Within MS0, MoZr₂O₆ [C2/m, No. 12] is found to have a largest atomic spin magnetic moment of 1.749 μ_B.
Within rMS-RPBEl, Ni3V2O8 [Cmce] is found to have a largest atomic spin magnetic moment of 1.604 μ_B. As measured, Ni3V2O8 (Cmce) has an ordered moment of 2.28 μB (single crystal, for Ni, 0.1 K, single-crystal neutron diffraction).
The (110) surface of Cs2KCrBr6 [Fm-3m] (7.9 Å film) was studied in r²SCAN+rVV10, where its largest atomic spin magnetic moment equals 2.936 μ_B.
h-MnLiBO₃ was studied in r²SCAN+rVV10 (remark: not the ground state), where its largest atomic spin magnetic moment equals 4.282 μ_B.
Within DFT-r2SCAN, MnLa₄OS₆ [P6₃mc, No. 186] (remark: not the ground state) is found to have a largest atomic spin magnetic moment of 4.398 μ_B.
Within DFT-HSE06, Ni₂SrF₆ [P3̄1m, No. 162] is found to have a largest atomic spin magnetic moment of 1.799 μ_B.
Within DFT-PBEsol, neutral F at an interstitial site in Fe₂CdO₄ [I4₁/amd, No. 141] (supercell of 28 atoms) (remark: doubtful) is found to have a largest atomic spin magnetic moment of 3.639 μ_B.
The (010) surface of TbTaO4 [C2/c] (10.9 Å film) was studied in MGGAC, where its largest atomic spin magnetic moment equals 5.837 μ_B.